NiCo$_6$In (P4/mmm, tetragonal) by MACE-MPA-0 (machine-learned potential) (remark: without LO-TO splitting) → highest optical phonon frequency at Γ 252 cm⁻¹
Fe$_2$Pd$_8$Pt (C2/m, monoclinic) by MACE-MPA-0 (machine-learned potential) (remark: without LO-TO splitting) → highest optical phonon frequency at Γ 209 cm⁻¹
NaLi$_2$CrO$_4$ (I-42m, tetragonal) by MACE-MPA-0 (machine-learned potential) (remark: without LO-TO splitting) → highest optical phonon frequency at Γ 718 cm⁻¹
Ir$_{12}$Co$_2$Ni (I4/m, tetragonal) by PET-OMat-S (machine-learned potential) (remark: without LO-TO splitting) → highest optical phonon frequency at Γ 213 cm⁻¹
Fe$_3$Co$_4$Mn$_3$ (P3m1, trigonal) by MACE-MPA-0 (machine-learned potential) (remark: without LO-TO splitting) → highest optical phonon frequency at Γ 223 cm⁻¹
ZnAs$_2$Te (R3m, rhombohedral) by PBEsol+D3 (remark: without LO-TO splitting) → highest optical phonon frequency at Γ 267 cm⁻¹
ScTiMn$_2$ (P4/mmm, tetragonal) by PET-OMat-S (machine-learned potential) (remark: without LO-TO splitting) → highest optical phonon frequency at Γ 237 cm⁻¹
Si$_3$C$_2$Ge (Cm, monoclinic) by SevenNet-l3i5 (machine-learned potential) (remark: without LO-TO splitting) → highest optical phonon frequency at Γ 702 cm⁻¹
ScNiLiAl (F-43m) by MACE-MPA-0 (machine-learned potential) (remark: without LO-TO splitting) → highest optical phonon frequency at Γ 408 cm⁻¹
Sr$_3$GeS (Pm-3m, cubic) by DFT (PBEsol) (remark: without LO-TO splitting) → highest optical phonon frequency at Γ 302 cm⁻¹
CrFe$_5$Ga$_2$ (I4/mmm, tetragonal) by DFT (r2SCAN) (remark: doubtful: it relaxed to a cell whose proportions differ from the given one's by over 8%; without LO-TO splitting) → highest optical phonon frequency at Γ 298 cm⁻¹
YIn$_4$ (P2$_1$/m, monoclinic) by PET-OMat-S (machine-learned potential) (remark: without LO-TO splitting) → highest optical phonon frequency at Γ 144 cm⁻¹
Ta$_2$Cr$_3$Ni (R-3m, rhombohedral) by PET-OMat-S (machine-learned potential) (remark: without LO-TO splitting) → highest optical phonon frequency at Γ 341 cm⁻¹
W2NbAl5 (I4/mmm) by PET-OMAD-S (machine-learned potential) (remark: without LO-TO splitting) → highest optical phonon frequency at Γ 352 cm⁻¹
C14H10B2Cl4O4 (P-1) by r2SCAN+D3(BJ) (remark: without LO-TO splitting) → highest optical phonon frequency at Γ 3216 cm⁻¹
FeSnNi$_6$ (P4/mmm, tetragonal) by MACE-MPA-0 (machine-learned potential) (remark: without LO-TO splitting) → highest optical phonon frequency at Γ 259 cm⁻¹
Au2InGa4 (C2/m) by PET-MAD-S 1.6 (machine-learned potential) (remark: without LO-TO splitting) → highest optical phonon frequency at Γ 251 cm⁻¹
plutonium monoantimonide (P4/mmm, tetragonal) by PET-OMat-S (machine-learned potential) (remark: without LO-TO splitting) → highest optical phonon frequency at Γ 130 cm⁻¹
MgTaRu$_2$ (P4/mmm, tetragonal) by DFT (PBEsol) (remark: without LO-TO splitting) → highest optical phonon frequency at Γ 330 cm⁻¹
Sb$_2$S$_2$Se (R-3m, rhombohedral) by rev-vdW-DF2 (remark: without LO-TO splitting) → highest optical phonon frequency at Γ 269 cm⁻¹
Cr$_4$Zn$_2$CAs (P-3m1, trigonal) by DFT (PBEsol) (remark: without LO-TO splitting) → highest optical phonon frequency at Γ 747 cm⁻¹
Sc$_2$NaAgTe$_4$ (Ima2, orthorhombic) by PET-MAD-S 1.6 (machine-learned potential) (remark: without LO-TO splitting) → highest optical phonon frequency at Γ 253 cm⁻¹
GeSi5 (P-3m1), -2% uniaxial strain along [0001] by DFT (r2SCAN) (remark: without LO-TO splitting) → highest optical phonon frequency at Γ 524 cm⁻¹
carbonyl sulfide (R3m, rhombohedral) by HSE06+D3 (remark: without LO-TO splitting) → highest optical phonon frequency at Γ 2103 cm⁻¹; vs experimental value: COS (R3m): highest zone-centre phonon 2004 cm⁻¹ (film, 65 K, infrared transmission at normal incidence)
Cs2SnF6 (Fm-3m) by PET-MAD-S 1.6+D3(BJ) (machine-learned potential) (remark: without LO-TO splitting) → highest optical phonon frequency at Γ 552 cm⁻¹
VCoFe$_6$Pt$_2$Ni$_6$ (Cm, monoclinic) by PET-OMat-S (machine-learned potential) (remark: without LO-TO splitting) → highest optical phonon frequency at Γ 271 cm⁻¹
c-hafnium oxide by DFT (PBEsol) (remark: without LO-TO splitting) → highest optical phonon frequency at Γ 580 cm⁻¹; vs experimental value: HfO2 (monoclinic, P21/c): highest zone-centre phonon 774 cm⁻¹ (highest Raman-active mode, Raman spectroscopy)
Rh$_2$Ni$_7$ (Fmmm, orthorhombic) by SevenNet-l3i5 (machine-learned potential) (remark: without LO-TO splitting) → highest optical phonon frequency at Γ 275 cm⁻¹
C$_7$H$_4$F$_2$Se (P2$_1$/m, monoclinic), 1 GPa by rVV10 (remark: doubtful: the cell isn't fully relaxed; without LO-TO splitting) → highest optical phonon frequency at Γ 3132 cm⁻¹
Ag$_8$SbP$_2$ (C2/m, monoclinic) by DFT (PBEsol) (remark: without LO-TO splitting) → highest optical phonon frequency at Γ 309 cm⁻¹
NiAs-type titanium monosulfide by DFT-LDA (remark: without LO-TO splitting) → highest optical phonon frequency at Γ 372 cm⁻¹
SnWO5 (C2) by MACE-MPA-0 (machine-learned potential) (remark: without LO-TO splitting) → highest optical phonon frequency at Γ 892 cm⁻¹